When MgZnSn2O6 (space group R3) is calculated with MACE-MPA-0 (machine-learned potential), the bulk modulus B is 147 GPa.
When MoCo2B4 (space group Immm, No. 71) (+3% biaxial strain in the (010) plane, other dimensions held) is calculated with PET-MAD-S 1.6 (machine-learned potential), the strain-induced change in total energy is 29.82 meV per atom and the average in-plane stress (tensile positive) is 18.55 GPa.
When cubic indium germanate is calculated with HSE06@PBE, the calculated band gap is 3.0 eV. Experiment gives In2Ge2O7 (C2/m) a band gap of 4.43 eV.
We ran r²SCANh on tin(IV) nitride (space group Fd-3m, No. 227) (at 20 GPa) and found that its calculated lowest direct bandgap is 2.635 eV. Experimentally, Sn3N4 (γ, spinel, Fd-3m) at ambient pressure has a band gap of 1.55 eV.
When Bi3TeSe2 (space group P-3m1) (+3% biaxial strain in the (0001) plane) is calculated with PBE+D3(BJ), the V/N is 31 Å³/atom.
We ran MACE-MPA-0 (machine-learned potential) on W6CoCu (space group Pm-3, No. 200) and found that its polycrystalline P-wave velocity is 4.754 km s⁻¹, its transverse elastic wave velocity in the polycrystal is 2.499 km s⁻¹ and its elastic Debye temperature θD is 338.3 K.
We ran DFT (PBEsol) on ScB12 (space group Fm-3m) (-1.5% biaxial strain in the (110) plane) and found that its V/N is 8 Å³/atom. In experiments on unstrained ScB12 (Fm-3m), the volume is 7.80 Å³/atom (diffraction).
We ran DFT (PBEsol) on In2AlAs3 (space group I-4m2, No. 119) and found that its elastic Debye temperature θD is 272.8 K.
We ran DFT (LDA) on B2NP (space group P3m1, No. 156) (remark: without LO-TO splitting) and found that its maximum zone-center phonon frequency (no LO-TO splitting) is 1009 cm⁻¹.
We ran PBE+D3(BJ) on bismuth selenoiodide (space group Pnma, No. 62) (on the lattice of BiSI) and found that its calculated band gap is 1.4 eV. As measured, unstrained BiSeI (Pnma) has an optical gap of 1.32 eV (light polarised E perpendicular to c).
We ran LAK on osmium (space group P63/mmc, No. 194) (at 7.5 GPa) and found that its density of states within about 0.2 eV of the Fermi energy is 0.547 states/eV per atom and its average vF is 8.332 10⁵ m/s.
When BaHfAl4 (space group F-43m) (+2% biaxial strain in the (111) plane) is calculated with LAK, the density of states within about 0.2 eV of the Fermi energy is 0.636 states/eV per atom.